At the CHGNet 0.3.0 (machine-learned potential) level, MnMgOS in Cm (+2.4% strain applied along the [100] axis) shows an energy difference ΔE with respect to the unstrained lattice of 1.507 meV per atom and a stress along the uniaxial loading direction (positive for tension) of 1.355 GPa.
At the GFN1-xTB (tight binding) level, h-boron nitride (+1.5% strain applied along the [1-100] axis) shows a mean atomic volume of 9 Å^3/atom. When unstrained BN (P63/mmc) is measured, the volume is 9.04 Å³/atom (diffraction).
At the PET-OMat-S (machine-learned potential) level, MgReS4 (magnesium rhenium sulfide) in P2/m shows a lowest Γ-point phonon frequency excluding acoustic modes (imaginary reported as negative) of 110.4 cm-1.
At the rigid-ion Morse (force field) level, cubic CaZrO3 in Pm-3m (at 1.5 GPa) shows a mean atomic volume of 14 Å^3/atom. Experimentally, CaZrO3 (Pm-3m) at ambient pressure has a volume of 12.99 Å³/atom (diffraction).
According to PBE, HgS in P63mc has a volumetric mass density of 7.149 g/cm³, a mean NN distance of 2.597 Å, a lattice parameter along the a axis of 4.244 Å, a cell parameter along the c axis of 13.86 Å and an average of the 4 shortest interatomic distances from the Hg site of 2.599 Å. When HgS (cinnabar, P3121) is measured, the density is 8.1 g/cm³.
At the PBEsol level, Ag3Cu5O4 (silver copper oxide) in Cm (+0.8% strain applied along the [001] axis) shows a lattice parameter along the a axis of 6.254 Å, a cell parameter along the b axis of 5.957 Å, a cell parameter along the c axis of 9.244 Å, a volumetric mass density of 6.923 g/cm³, a mean NN distance of 1.886 Å and a d_min(O–first shell) of 1.801 Å.
At the PBE level, full-Heusler AlFe2Nb in Fm-3m shows a lattice parameter along the a axis of 5.919 Å, a volumetric mass density of 7.417 g/cm³ and a mean NN distance of 2.563 Å.
According to HSE06@PBE, Li2TaNbO6 (lithium tantalum niobium oxide) in R3 has a theoretical energy gap of 5.5 eV.
According to GW (G0W0@PBE), cubic perovskite calcium tin oxide (at a pressure of 10 GPa) has a theoretical energy gap of 4.2 eV. When CaSnO3 (orthorhombic perovskite, Pnma) at ambient pressure is measured, the band gap is 4.4 eV.
According to CHGNet 0.3.0 (machine-learned potential), La2FeAlO6 in P4/mmm has a bulk elastic modulus of 173 GPa.
According to PBE, MgAgP2 (magnesium silver phosphide) in P-6m2 (at a pressure of 6 GPa) has a theoretical energy gap of 0.0 eV.
At the PBEsol level, FeCu6GeS8 in F-43m (at a pressure of 10 GPa) shows a magnetic moment of 0.1 μ_B/atom.